Computed values

Task: estimate the r²SCAN result for rhombohedral Zn2TeSe (space group R3m).
Answer: K0 56 GPa

Task: estimate the r²SCAN result for Ca3Ag4Al7 (space group Immm).
Answer: K0 68 GPa

Task: estimate the r²SCAN result for cubic Ti3SnO (space group Pm-3m).
Answer: K0 136 GPa

Q: What does r2SCAN+rVV10 give for cubic lanthanum monobismuthide (LaBi) (space group Fm-3m)?
A: The K0 is 53 GPa.
Experiment gives it a bulk modulus of 52 GPa (rock salt (B1), powder, high-pressure synchrotron XRD).

Task: estimate the r²SCAN result for eta-carbide W3Mn3C.
Answer: K0 206 GPa

Q: What does r²SCAN give for monoclinic BaCuN (space group C2/c)?
A: The K0 is 58 GPa.

Q: What does r2SCAN+U give for monoclinic Ba2Ti3O8 (space group C2/c)?
A: The K0 is 96 GPa.

Q: What does r²SCAN give for tetragonal MgCdZn2Se4 (space group I-42m)?
A: The K0 is 57 GPa.